Calculated properties

- ZrSnS4 [P2/m], sheet, 1 layer: optB86b-vdW electron affinity 6.40 eV
- LiI [Fm-3m], (110) surface, 8.4 Å film: LDA electron affinity 2.45 eV; vs experiment: LiI (Fm-3m): electron affinity = 1.4 eV
- In2NP [P3m1], (11-20) surface, 7.6 Å film: PBE electron affinity 4.44 eV
- rocksalt barium monoxide, (110) slab, thickness t = 5.9 Å: PBEsol electron affinity 1.59 eV; vs experiment: BaO (Fm-3m): electron affinity = 1.3 eV
- half-Heusler TiPtGe [F-43m, #216], (110) slab, thickness t = 10.5 Å: LDA electron affinity 4.43 eV
- Ge<sub>2</sub>SSe [Pmc2<sub>1</sub>, #26], nanosheet, 3-layer-thick film: rVV10 (remark: doubtful) electron affinity 3.58 eV
- GaBN2 [R3m], (11-20) surface, 8.6 Å film: PBEsol electron affinity 3.22 eV
- SnGe3 [R3m], (11-20) surface, 6.4 Å film, hydrogen-capped: r2SCAN electron affinity 3.64 eV
- zinc-blende ZnS [F-43m], (110) surface, 7.6 Å film: PBEsol electron affinity 3.57 eV; vs experiment: electron affinity = 3.8 eV ((110) face, photoemission ionisation energy minus band gap)
- InGa2Sb3 [P3m1], (11-20) surface, 6.6 Å film: revPBE+D3 electron affinity 4.27 eV
- BiSbTe3 [R3m], sheet, 1 layer: optB86b-vdW electron affinity 4.42 eV
- GeSiO4 [P21/c], (010) surface, 6.6 Å film: PBE electron affinity 5.56 eV
- Ga<sub>2</sub>GeTe [R3m, #160], (11-20) slab, thickness t = 4.2 Å: LDA electron affinity 4.13 eV
- low cristobalite (silicon dioxide), (100) slab, thickness t = 7.6 Å: PBE+D3 electron affinity 2.55 eV; vs experiment: SiO2 (amorphous): electron affinity = 0.9 eV (298 K)
- rutile GeO2 [P42/mnm], (100) surface, 4.4 Å film: LDA electron affinity 6.26 eV
- In2AlSb3 [I-4m2], (100) surface, 6.8 Å film: rSCAN electron affinity 4.60 eV
- TaNbO5 [Cm], (010) surface, 7.7 Å film: AM05 electron affinity 3.92 eV
- Sn<sub>2</sub>S<sub>3</sub>Se [Cm, #8], nanosheet, 3-layer-thick film: LDA (remark: doubtful) electron affinity 5.27 eV
- In<sub>2</sub>SeS [R3m, #160], nanosheet, 2-layer-thick film: HSE06@PBE (remark: doubtful) electron affinity 4.66 eV
- Ga<sub>2</sub>PSb [R3m, #160], (11-20) slab, thickness t = 4.0 Å: PBEsol electron affinity 3.54 eV
- As2Te3 [C2/m], sheet, 2 layers: PBEsol+D3 electron affinity 4.25 eV
- PbCl2-type ThS2 [Pnma], (001) surface, 12.8 Å film: PBEsol electron affinity 3.68 eV
- In3Se2S [Cm], sheet, 2 layers: PBEsol+D3 electron affinity 4.49 eV
- cuprous iodide [P3m1, #156], nanosheet, 4-layer-thick film: PBE+D3(BJ) (remark: doubtful) electron affinity 2.99 eV; vs experiment: CuI (F-43m): electron affinity = 3 eV